Calculated properties

With PBEsol, we obtain for MoO6Re (space group P4/mmm) (-2% (001) biaxial strain) a lattice strain Δd/d_0 of the (001) planes of 0.345 %.

Calculations on beta-Sn3N4 (space group P63/m) with PBE yield an arithmetic mean of the Voigt and Reuss shear moduli of 34.38 GPa, a Hill Young's modulus E_H of 93.26 GPa, a single-crystal elastic constant C11 of 143.1 GPa, a single-crystal elastic constant C12 of 98.05 GPa, a single-crystal elastic constant C13 of 64.87 GPa and a single-crystal elastic constant C33 of 241.1 GPa. Experiment gives Sn3N4 (γ, spinel, Fd-3m) a shear modulus of 64 GPa (nanoindentation).

With SCAN, we obtain for BiO6SbTi2 (space group Cm) a theoretical bandgap of 0.00 eV.

With HSE06, we obtain for C2FeN2S2 (space group P-1) a highest spin moment of any atom of 1.732 μ_B. Experiment gives C2FeN2S2 (C2/m) an ordered moment of 4.95 μB (for Fe, 10 K, neutron powder diffraction).

With PBE, we obtain for Ga3PAs2 (space group P3m1) (on the lattice of In3PAs2) (remark: doubtful: the k-mesh, or the interpolation on it, may be too coarse) an arithmetic mean of the Voigt and Reuss shear moduli of 25.79 GPa, a Hill Young's modulus E_H of 51.68 GPa, a single-crystal elastic constant C11 of 52.11 GPa, a single-crystal elastic constant C12 of 3.23 GPa, a Poisson's ratio (Hill) of 0.002 and a v_L (polycrystal) of 3.699 km s⁻¹.

With PBE, we obtain for C2MoTaV (space group R3m) a formation enthalpy of -0.42 eV per atom.

With PBEsol, we obtain for InGaP2 (space group Cm) (at 2 GPa) an electron effective mass of 0.10 mₑ. Measurements on InGaP2 (alloy, F-43m) find an electron mass of 0.092 m_e (film, optically detected cyclotron resonance).

With PBE, we obtain for ordered Sn0.25Ge0.75 (space group P-4m2) (ordered Pmm2 structure) a unit-cell edge length a of 4.229 Å, a c lattice constant of 6.014 Å, a density of 5.196 g cm⁻³ and an avg. NN distance r_NN of 2.566 Å.

Calculations on Al2CoNi (space group P4/mmm) (+2.4% (100) biaxial strain) with PBEsol yield a near-Fermi-level density of states (DOS, window half-width ≈ 0.2 eV) of 0.547 states/eV per atom, a mean magnitude of the group velocity on the Fermi surface of 3.996 10⁵ m/s, a strain energy E_s of 9.357 meV atom⁻¹ and a ⟨σ_∥⟩ (tension positive) of 5.773 GPa.

With r2SCAN, we obtain for AlGaN4Sc2 (space group Imm2) (remark: doubtful) an electron effective mass of 0.32 mₑ.

Calculations on Al4GaInN6 (space group Cm) with rSCAN yield an electron effective mass of 0.27 mₑ.

Calculations on B2 AlIr (space group Pm-3m) with r2SCAN+rVV10 yield an average volume per atom of 13.3 A^3/atom.

With revPBE, we obtain for Al2BiLaO6 (space group P-3m1) (at the lattice parameters of LaYAl2O6) a directionally averaged hole effective mass (harmonic mean) of 1.924 mₑ.

Calculations on CoMnNiPd (space group Pmm2) (+1.5% (001) biaxial strain) with PBEsol yield a near-Fermi-level density of states (DOS, window half-width ≈ 0.2 eV) of 0.844 states/eV per atom, a mean magnitude of the group velocity on the Fermi surface of 2.772 10⁵ m/s, a degree of spin polarisation around E_F of -45.97 %, a highest spin moment of any atom of 3.390 μ_B, a strain energy E_s of 5.946 meV atom⁻¹ and a ⟨σ_∥⟩ (tension positive) of 5.195 GPa.

With PBEsol, we obtain for Al8AsP3Sb4 (space group R3m) (+1% uniaxial strain parallel to [11-20]) an average strain perpendicular to the loading direction of -0.257 %.

With GW (G0W0 from PBE), we obtain for ordered Sn0.5Si0.5O2 (space group Cmmm) (at the lattice parameters of GeSiO4) a theoretical bandgap of 6.44 eV.

With PBEsol, we obtain for Ga5N6Y (space group Cm) an average volume per atom of 12.3 A^3/atom.

Calculations on O4TiV (space group I-4m2) (ε_biax = +2.4% in the (110) plane, all other strains zero) with PET-OMat-S (machine-learned potential) yield a strain energy E_s of 14.06 meV atom⁻¹ and a ⟨σ_∥⟩ (tension positive) of 7.798 GPa.

Calculations on Al3GaO8Zn2 (space group Cm) (-3% (010) biaxial strain) with PBE+D4 yield an electron effective mass of 0.33 mₑ.

With LDA+SOC, we obtain for a freestanding sheet of Cl2Ti (at the lattice parameters of TiS2) a near-Fermi-level density of states (DOS, window half-width ≈ 0.2 eV) of 0.963 states/eV per atom.

With SCAN, we obtain for Cu2MnSn (space group Cmcm) (-2.25% biaxial strain in the (100) plane) a net magnetic moment μ of 0.99 μ_B/atom. Measurements on unstrained Cu2MnSn (L21, Fm-3m) find a saturation moment per atom of 1.03 μB (spontaneous magnetisation at 4.2 or 5 K).

With LDA, we obtain for AsLi3 (space group Fm-3m) an average volume per atom of 13.6 A^3/atom. In the lab, AsLi3 (P63/mmc) shows a volume of 16.27 Å³/atom (diffraction).

Calculations on a sheet of InB2N3 (+3% uniaxial strain in its plane, at right angles to a shortest lattice vector, other dimensions held) with LDA yield an avg. NN distance r_NN of 1.569 Å, a vertical height h between the lowest and highest atoms of 0.000 Å, a shortest In–X distance (X in the first shell) of 2.028 Å and a longest center-to-vertex distance in the In coordination polyhedron of 2.032 Å.

Calculations on ScSbO4 (space group I-4) with SevenNet-l3i5+D3(BJ) (machine-learned potential) yield a formation enthalpy of -2.02 eV per atom.